In the lab, LuTaO4 (P2/c) shows a volume of 11.92 Å³/atom (diffraction). MACE-MPA-0 (machine-learned potential) gives M'-LuTaO4 (remark: doubtful: it relaxed to a cell whose proportions differ from the given one's by over 8%) a volume per atom of 13 A^3/atom.